Calculations on Ti2ClF7 [C2/c] with r²SCAN yield a ΔHf of -3.4 eV atom⁻¹. With rev-vdW-DF2, we obtain for Ac6O5I6 [Pmm2, no. 25] a ΔHf of -2.7 eV atom⁻¹. Calculations on Pt4Mg2Si [P4/mmm, no. 123] with r²SCAN yield a ΔHf of -0.8 eV atom⁻¹. Calculations on CuMn15Se15Br [Cm] with HSE yield a ΔHf of -1.0 eV atom⁻¹. Calculations on Hf2Se3 [P6_3/mmc, no. 194] with r²SCAN+rVV10 yield a ΔHf of -1.4 eV atom⁻¹. With r²SCAN+rVV10, we obtain for ordered Sr0.5Ca0.5BeO2 [P2_1, no. 4] a ΔHf of -3.0 eV atom⁻¹. Calculations on ordered MgSc2Te3.5Se0.5 [R3m, no. 160] (no spin) with r²SCAN+rVV10 yield a ΔHf of -1.4 eV atom⁻¹. Calculations on ordered Ga1.5Al0.5O3 [Cm, no. 8] with HSE yield a ΔHf of -2.3 eV atom⁻¹. Calculations on NiFeAs2 [Pmma, no. 51] with r²SCAN yield a ΔHf of -0.2 eV atom⁻¹. In the lab, CaWO4 (I41/a) shows a formation enthalpy of -1645 kJ/mol (298 K, Barin's thermochemical tables). With r²SCAN, we obtain for tetragonal calcium wolframate a ΔHf of -2.9 eV atom⁻¹. With r²SCAN, we obtain for V6N7 [P-6m2, no. 187] a ΔHf of -1.2 eV atom⁻¹. Experimentally, GaAs (zincblende, F-43m) has a formation enthalpy of -74 kJ/mol. With r²SCAN+rVV10, we obtain for wurtzite GaAs [P63mc] a ΔHf of -0.4 eV atom⁻¹.